DFT results

Q: What does band alignment in G0W0 (on r2SCAN's bands) give for the (10-11) surface plane of palmierite-type Ba3Nb2O8 (R-3m) (remark: about 1.4 eV more on a face of like energy)?
A: The ionisation energy of the most stable surface (G₀W₀) is 6.27 eV and the E_vac − E_CBM (G0W0, most stable face) is -0.49 eV.

Q: What does the study of a defect (r2SCAN+rVV10, against HSE06's band edges) give for a tellurium-site vacancy (VTe) in Ba3In2Te4 (P-3m1)?
A: The defect formation enthalpy at mid-gap E_F under the growth conditions most favourable to the defect is 2.26 eV.

Q: What does RPBE give for the (10-14) surface plane of Al3C (R-3m) (remark: on (10−14), nearest to Al)?
A: The RPBE activation energy for H2 dissociation from the gas phase is 0.75 eV and the RPBE transition-state energy for H2 dissociation is 0.75 eV.

Task: estimate the DFT-HSE06 result for SnSe2 (stannic selenide) (Pnma).
Answer: theoretical electronic band gap 0.71 eV
Measurements on SnSe2 (P-3m1) find a band gap of 1.02 eV.

Q: What does DFT-r2SCAN give for Li4CaMg2Ge2N6 (P-1)?
A: The bulk elastic modulus is 77 GPa.

Q: What does DFT-r2SCAN give for Mn5Si3B (P-62m)?
A: The mean atomic volume is 11.4 Å³ per atom.

Task: estimate the r2SCAN+D4 result for ZrTe2 (zirconium(IV) telluride) (P6_3mc).
Answer: heat of formation -1.06 eV per atom
In experiments on ZrTe2 (P-3m1), the formation enthalpy is -294.1 kJ/mol (powder, 298.15 K, fluorine combustion calorimetry).

Q: What does DFT-r2SCAN give for Gd16Si7O36(AsO4) (P1)?
A: The density is 6.80 g cm⁻³, the energy above the convex hull of competing phases is 25 meV atom⁻¹ and the cohesion energy is 6.80 eV per atom.

Q: What does DFT-r2SCAN give for Sc2HfO5 (P-1)?
A: The density is 5.88 g cm⁻³ and the cohesion energy is 7.37 eV per atom.

Task: estimate the DFT-r2SCAN result for the (021) surface of Cd2I2BrCl (Cmc21).
Answer: surface formation energy 0.10 J/m^2

Task: estimate the r2SCAN+rVV10 result for NdOCl (neodymium oxide chloride) (P4/nmm).
Answer: bulk elastic modulus 89 GPa

Task: estimate the DFT-r2SCAN result for Hf31RuO64 (P1).
Answer: theoretical electronic band gap 0.81 eV

Task: estimate the DFT-r2SCAN result for the (112) surface plane of MoAl3 (Immm).
Answer: electron work function 4.50 eV

Task: estimate the r2SCAN+rVV10 result for MgSe (P63/mmc).
Answer: density 3.52 g cm⁻³, energy above the convex hull of competing phases 59 meV atom⁻¹ and cohesion energy 3.67 eV per atom
Measurements on MgSe (phase not stated) find a cohesive energy of 662 kJ/mol, or 3.43 eV per atom (heats of formation). Measurements on MgSe (rock salt, Fm-3m) find a density of 4.21 g/cm³.

Q: What does DFT-r2SCAN give for ScFeCo (Imma)?
A: The √⟨v_F²⟩ is 4.08 10⁵ m/s, the a-axis plasma frequency is 3.68 eV, the plasma frequency ω_p along b is 4.20 eV and the unscreened plasma frequency along c is 3.69 eV.

Task: estimate the DFT-r2SCAN result for the (010) surface of Ca2Al2O5 (Pbam).
Answer: VBM depth below vacuum 5.03 eV